HfPtSi (F4̄3m, #216)
functional: GGA-PBEsol
remark: without LO-TO splitting
highest-frequency Γ mode without LO–TO splitting: 264 cm^-1

ReSSe (P6₃mc, #186)
functional: PBE+D3(BJ)
lattice parameter a: 3.134 Å
unit-cell edge length c: 12.60 Å
crystal density: 9.207 g/cm3
average nearest-neighbor distance: 2.434 Å

Sr₃HfTi₂O₉ (P4/mmm, #123), under biaxial strain of -0.5% in the (100) plane
functional: r²SCAN
energy difference ΔE with respect to the unstrained lattice: 0.912 meV/atom
mean in-plane normal stress in the tension-positive convention: -2.078 GPa

Sr₂ZrSnO₆ (I4/m, #87)
functional: optB88-vdW
calculated band gap: 3.53 eV

ordered Mg₀.₂₅Cd₀.₂₅Zn₀.₅S (P3m1, #156), uniaxial strain ∥ [0001]: -1%
functional: GGA-PBEsol
remark: doubtful: the cell isn't fully relaxed
calculated lowest direct bandgap: 1.503 eV

GaAl2P3 (Cc), +2.4% biaxial strain in the (010) plane
functional: HSE06@PBE
calculated band gap: 2.21 eV

hafnium diselenide (P6₃/mmc, #194)
functional: LDA
remark: doubtful: it includes the strain energy of another functional's geometry
energy relative to the 1T phase: 173.8 meV/atom

ordered LiTa₀.₅Nb₀.₅O₃ (R3̄, #148), under biaxial strain of +2% in the (101̄0) plane
functional: MACE-MPA-0 (machine-learned potential)
V/N: 11.3 Å³ per atom

ordered GaTe₀.₃₇₅Se₀.₃₇₅S₀.₂₅ (Cm, #8), uniaxial strain ∥ [010]: +4.5%
functional: PBE+D3(BJ)
longest Te bond length in the first coordination shell: 2.664 Å
average Poisson strain: -1.161 %

L12 Pt3Ag (Pm-3m), +1.5% biaxial strain in the (110) plane, other dimensions held
functional: WC
density of states within about 0.2 eV of the Fermi energy: 0.917 states/eV per atom

W2MoNbSe8 (P3m1), at 4 GPa
functional: LDA
density of states within about 0.4 eV of the Fermi energy: 0.219 states/eV per atom

GeSiO4 (Cmmm), +1% uniaxial strain along [001]
functional: GGA-PBE
calculated band gap: 2.86 eV

ordered AlP₀.₅As₀.₅ (Cm, #8)
functional: HSEsol
calculated band gap: 2.04 eV

2H-CuScO2 (P63/mmc)
functional: GGA-PBEsol
V/N: 12.5 Å³ per atom
lab value: volume 12.74 Å³/atom (290 K, diffraction)

NaAg2 (Fd-3m), at 2.5 GPa
functional: WC
density of states within about 0.2 eV of the Fermi energy: 0.267 states/eV per atom

Li2SO4 (Fddd)
functional: GGA-PBE
mean electronic dielectric constant ε∞: 2.532
static refractive index n(0) averaged over directions: 1.591
lab value: Li2SO4 (P21/c): refractive index 1.465 (at 589 nm, sodium D line)